First-principles data

[PBEsol] Cu2 Ge1 Li1 (#225): D(E) averaged from about 0.2 eV below to about 0.2 eV above E_F = 0.230 states/eV per atom, average v_F = 10.84 10⁵ m/s, Hill shear modulus = 45.93 GPa, E_VRH = 120.1 GPa, elastic modulus C11 = 125.5 GPa, elastic modulus C12 = 93.49 GPa
[PBEsol] perovskite KZnF3 (#221): cell volume per atom = 13.4 Å³ per atom [measured: volume = 13.29 Å³/atom (diffraction)]
[PBEsol] AlB2-type ZrB2: ρ = 6.191 g/cm³, mean nearest-neighbour (NN) spacing = 2.058 Å, unit-cell edge length a = 3.157 Å, lattice constant c = 3.508 Å, mean bond length between the Zr site and its 12 nearest neighbours = 2.529 Å [measured: density = 6.1 g/cm³ (hexagonal, hP3), a = 3.2, c = 3.5 Å (hexagonal)]
[PBEsol] cooperite (PtS): K_0 = 150 GPa
[HSE06@PBE] Ag1 Al1 O2 (#194), pressurized to 2 GPa: calculated minimum direct band gap = 4.214 eV
[PBEsol] C2 Hf1 V1 W1 (#160): cell volume per atom = 11.8 Å³ per atom
[GLLB-SC] C2 K2 Pd1 (#164), +0.5% axial strain in the [0001] direction (remark: doubtful): hole effective mass m_h* harmonically averaged over directions = 0.779 m0
[PBEsol] Al1 Ge1 Na1 (#129): cell volume per atom = 21.1 Å³ per atom [measured: volume = 21.46 Å³/atom (diffraction)]
[PBEsol] As1 Ca1 Na1 (#129) (remark: doubtful: the cell is unstable against strain in DFT): elastic modulus C11 = 45.57 GPa, elastic modulus C12 = 0.22 GPa, elastic modulus C13 = 21.12 GPa, elastic modulus C33 = 39.52 GPa, elastic modulus C44 = -8.28 GPa
[LDA] B3 BeSe (remark: without LO-TO splitting): maximum zone-center phonon frequency (no LO-TO splitting) = 523 cm-1 [measured: BeSe (F-43m): highest zone-centre phonon = 501 cm⁻¹ (film, Raman scattering)]
[PBEsol] fcc Al, +1% axial strain in the [001] direction: product of resistivity and electron mean free path in the ab plane = 5.116 10⁻¹⁶ Ω m², ρ_0 × λ (∥ c) = 4.948 10⁻¹⁶ Ω m², energy relative to the unstrained structure = 0.556 meV per atom, uniaxial stress σ (positive in tension) = 0.882 GPa
[PET-OMat-S (machine-learned potential)] antiperovskite Sc3InN (remark: without LO-TO splitting): maximum zone-center phonon frequency (no LO-TO splitting) = 466 cm-1